compound	symmetry	case	method	average volume per atom [Å³ per atom]	observed
TiPt2S4Te2	C2/m	-	r2SCAN+D3(BJ)	22.3	-
HfNb2Sn	P21/m	-	DFT (PBEsol)	19.6	-
LuCuO2	R-3m	-1.6% uniaxial strain along [1-100]	HSE06 hybrid DFT	14.6	-
BaSn2	Pnma	-	DFT (PBEsol)	34.2	BaSn2 (P-3m1): volume = 34.65 Å³/atom (293 K, diffraction)